Calculated properties

CaMgSi (Pnma), neutral Si vacancy, 24-atom cell
functional: r2SCAN
calculated widest gap near the Fermi level: 0.405 eV
calculated gap between filled and empty levels: 0.000 eV
expt.: undoped CaMgSi (Pnma): band gap = 0.26 eV (photoemission)

rhombohedral Zr3Si3N8 (R3, rhombohedral)
functional: r2SCAN
calculated widest gap near the Fermi level: 2.904 eV
calculated gap between filled and empty levels: 2.904 eV

orthorhombic Cs2MnS2 (Ibam, orthorhombic), P incorporated on the S sublattice (P_S), 25% P-doped
functional: LDA
remark: doubtful
calculated widest gap near the Fermi level: 0.273 eV

triclinic InGa3TeSe3 (P1, triclinic), neutral Se-on-Te antisite defect (Se_Te) (site 1 of 2), cell size N_atoms = 32
functional: HSE06@PBE
calculated widest gap near the Fermi level: 1.011 eV
calculated gap between filled and empty levels: 1.011 eV

Cs3RbF4 (Pm-3m), neutral F vacancy (next to 4 Cs and 2 Rb), 32-atom cell
functional: HSE03
calculated widest gap near the Fermi level: 5.581 eV
calculated gap between filled and empty levels: 0.520 eV
net spin moment of the cell: 1 μB
largest spin moment on one atom: 0.020 μB

orthorhombic scandium niobate (ScNbO4) (Pmc2_1, orthorhombic), neutral Sc vacancy (V_Sc), cell size N_atoms = 24
functional: PBE
calculated widest gap near the Fermi level: 2.444 eV
calculated gap between filled and empty levels: 0.000 eV
expt.: undoped ScNbO4 (monoclinic wolframite-type, P2/c): band gap = 4.8 eV (powder, UV-vis diffuse reflectance)

tetragonal Ga2SbP (P-4m2, tetragonal), As incorporated on the P sublattice (As_P), 1 of 8 replaced
functional: HSE06@PBE
calculated widest gap near the Fermi level: 0.750 eV
calculated gap between filled and empty levels: 0.750 eV

trigonal Al2NP (P3m1, trigonal)
functional: mBJ
calculated widest gap near the Fermi level: 0.298 eV
calculated gap between filled and empty levels: 0.298 eV

Cs2Mg2Br3I3 (P-6m2), neutral Cs vacancy (site 2 of 2), 30-atom cell
functional: PBE+D3
remark: doubtful: the moment doesn't fit the electron count, so bands are partly filled on this k-mesh
calculated widest gap near the Fermi level: 3.652 eV
calculated gap between filled and empty levels: 0.000 eV

monoclinic Pb2Si3C5 (C2, monoclinic), neutral C vacancy (V_C) (site 2 of 3), cell size N_atoms = 30
functional: PBE
calculated widest gap near the Fermi level: 0.773 eV
calculated gap between filled and empty levels: 0.157 eV

orthorhombic HfZr3O8 (Pmm2, orthorhombic), Ta incorporated on the Zr sublattice (Ta_Zr) (site 2 of 2), 1 of 6 replaced
functional: PBE0
calculated widest gap near the Fermi level: 4.144 eV
calculated gap between filled and empty levels: 1.859 eV
net spin moment of the cell: 1 μB
largest spin moment on one atom: 0.380 μB

body-centered tetragonal zinc oxide
functional: r²SCAN+D3(BJ)-ATM
calculated widest gap near the Fermi level: 1.207 eV
calculated gap between filled and empty levels: 1.207 eV
expt.: ZnO (phase not stated): band gap = 3.37 eV (bulk literature value)

monoclinic Cs2MnTe2 (C2/c, monoclinic), neutral H interstitial (H_i), cell size N_atoms = 30
functional: PBE
calculated widest gap near the Fermi level: 1.385 eV
calculated gap between filled and empty levels: 1.385 eV

rhombohedral Li2TaNbO6 (R3, rhombohedral)
functional: PBE
calculated widest gap near the Fermi level: 3.523 eV
calculated gap between filled and empty levels: 3.523 eV

monoclinic MnZn4Se5 (Cm, monoclinic), Ga incorporated on the Zn sublattice (Ga_Zn) (site 1 of 4), 1 of 12 replaced
functional: r2SCAN
remark: doubtful: the moment doesn't fit the electron count, so bands are partly filled on this k-mesh
calculated widest gap near the Fermi level: 0.430 eV
calculated gap between filled and empty levels: 0.000 eV

orthorhombic Na3ZrF8 (Cmcm, orthorhombic)
functional: PBE
calculated widest gap near the Fermi level: 5.881 eV
calculated gap between filled and empty levels: 0.000 eV

trigonal GaB2Al3N6 (P31m, trigonal), Hg incorporated on the B sublattice (Hg_B), 25% Hg-doped
functional: HSEsol
calculated widest gap near the Fermi level: 2.780 eV
calculated gap between filled and empty levels: 0.000 eV
net spin moment of the cell: 1 μB
largest spin moment on one atom: 0.215 μB

orthorhombic Cs2Rb2Cl3Br (Pmm2, orthorhombic), biaxial ε∥ = +0.8% on (100) ≡ {110}_tet
functional: PBE+D3
calculated widest gap near the Fermi level: 4.525 eV
calculated gap between filled and empty levels: 4.525 eV

monoclinic GeSi2N4 (Cc, monoclinic)
functional: PBEsol0
calculated widest gap near the Fermi level: 5.497 eV
calculated gap between filled and empty levels: 5.497 eV

zinc-blende aluminum phosphide (F-43m, cubic)
functional: HSE06@PBE
calculated widest gap near the Fermi level: 2.335 eV
calculated gap between filled and empty levels: 2.335 eV
expt.: band gap = 2.45 eV (300 K, indirect absorption edge)

α-CsCl (Pm-3m)
functional: HSE06@PBE
calculated widest gap near the Fermi level: 6.644 eV
calculated gap between filled and empty levels: 6.644 eV
expt.: band gap = 8.3 eV

tetragonal Li2AgNbS4 (P-42m, tetragonal), Br incorporated on the S sublattice (Br_S), 12.5% Br-doped
functional: HSE06@PBE
calculated widest gap near the Fermi level: 2.045 eV
calculated gap between filled and empty levels: 1.127 eV
net spin moment of the cell: 1 μB
largest spin moment on one atom: 0.433 μB

tin disulfide (SnS2), freestanding sheet
functional: HSEsol
calculated widest gap near the Fermi level: 2.327 eV
calculated gap between filled and empty levels: 2.327 eV

Sc7InN8 (C2/m)
functional: r²SCAN+D3(BJ)
calculated widest gap near the Fermi level: 0.719 eV
calculated gap between filled and empty levels: 0.719 eV